Calculated properties

Within GGA-PBEsol, Zr3GeO8 (space group I-42m) ((110) plane strained biaxially by +1%) is found to have a volume per atom of 11.0 Å3/atom. In experiments on unstrained Zr3GeO8 (I-42m), the volume is 10.91 Å³/atom (diffraction).
ScAg2Ga2 (space group I4/mmm) was studied in r²SCAN, where its volume per atom equals 18.4 Å3/atom.
CsKSeF6 (space group P312) was studied in PBEsol+D3(BJ), where its volume per atom equals 21.3 Å3/atom.
Within r²SCAN, Ba3SrSbBr5 (space group Imm2) (remark: doubtful: two programs disagree under PBEsol) is found to have a volume per atom of 40.7 Å3/atom.
Within HISS, Au2ZnGeTe4 (space group I-4) is found to have a volume per atom of 29.4 Å3/atom.
V5Ir (space group Cmmm) was studied in optB86b-vdW, where its volume per atom equals 13.2 Å3/atom.
K3ClBr2 (space group P-3m1) was studied in GGA-PBEsol, where its volume per atom equals 33.6 Å3/atom.
Within mBEEF, YNbN2 (space group P63/mmc) is found to have a volume per atom of 12.1 Å3/atom.
Within GGA-PBEsol, TiRu (space group Cmmm) is found to have a volume per atom of 14.3 Å3/atom. When TiRu (Pm-3m) is measured, the volume is 14.47 Å³/atom (diffraction).
ordered BaPdSi0.5Ge2.5 (space group Amm2) was studied in HSE, where its volume per atom equals 21.3 Å3/atom.
kesterite Cu2CdGeS4 (space group I-4) was studied in SOGGA, where its volume per atom equals 19.2 Å3/atom. Experimentally, Cu2CdGeS4 (Pmn21) has a volume of 19.85 Å³/atom (diffraction).
ordered Mg0.25Cd0.5Zn0.25Te (space group R3m) was studied in SevenNet-l3i5+D3(BJ) (machine-learned potential), where its volume per atom equals 32.6 Å3/atom.
KYSe2 (space group R-3m) was studied in HISS, where its volume per atom equals 29.0 Å3/atom.
Within GAM, BaCaNi (space group P21/m) ([100] axis strained uniaxially by -2%) is found to have a volume per atom of 36.0 Å3/atom.
TaW2Ga (space group P4/mmm) was studied in GGA-PBEsol, where its volume per atom equals 15.8 Å3/atom.
WRh (space group P4/mmm) was studied in OFR2, where its volume per atom equals 14.5 Å3/atom.
Within MACE-MPA-0 (machine-learned potential), Nb4Au3 (space group P6/mmm) is found to have a volume per atom of 18.1 Å3/atom.
Within r2SCAN+D3(BJ), AlCl3 (space group R-3) (under an applied pressure of 4.5 GPa) is found to have a volume per atom of 19.3 Å3/atom. In experiments on AlCl3 (C2/m) at ambient pressure, the volume is 22.09 Å³/atom (diffraction).
NbNi2Si2 (space group I4/mmm) was studied in BLYP, where its volume per atom equals 13.7 Å3/atom.
Within r2SCAN+D3(BJ), body-centered cubic Mo ((110) plane strained biaxially by +1.6%) is found to have a volume per atom of 15.7 Å3/atom. Experimentally, unstrained Mo (Im-3m) has a volume of 15.59 Å³/atom (diffraction).
RuNi3Si8 (space group Pm-3m) ((001) plane strained biaxially by +0.8%) was studied in MACE-MPA-0 (machine-learned potential), where its volume per atom equals 13.9 Å3/atom.
KS8 (space group I-4m2) was studied in DFT-LDA, where its volume per atom equals 25.6 Å3/atom.
Within GGA-PBEsol, AgZn2GaTe4 (space group I-42m) is found to have a volume per atom of 28.8 Å3/atom.
Within PET-MAD-S 1.6 (machine-learned potential), ScAuAg (space group I4mm) ([110] axis strained uniaxially by +1%) is found to have a volume per atom of 18.6 Å3/atom.
RhLi2Ga (space group P4/mmm) was studied in r²SCAN, where its volume per atom equals 13.5 Å3/atom. Measurements on RhLi2Ga (F-43m) find a volume of 13.72 Å³/atom (diffraction).
Within PET-OMat-S (machine-learned potential), TiNbN2 (space group Pmma) is found to have a volume per atom of 10.3 Å3/atom.
Within HSE, IrNi5 (space group Cmmm) ((010) plane strained biaxially by -2.25%) (remark: doubtful: the cell isn't fully relaxed) is found to have a volume per atom of 11.6 Å3/atom.
Within r²SCAN, ZnCN2 (space group R-3m) is found to have a volume per atom of 10.6 Å3/atom. Experiment gives ZnCN2 (I-42d) a volume of 13.16 Å³/atom (293 K, diffraction).
Within HSE, BiSbSe3 (space group P21/m) is found to have a volume per atom of 31.3 Å3/atom.
TaRu3Co2 (space group P-6m2) was studied in SevenNet-0 (machine-learned potential), where its volume per atom equals 14.0 Å3/atom.
Pb2BiNbO6 (space group C2/m) was studied in DFT-LDA, where its volume per atom equals 14.7 Å3/atom.
Pb3HgS2Se2 (space group R3m) was studied in DFT-LDA, where its volume per atom equals 24.5 Å3/atom.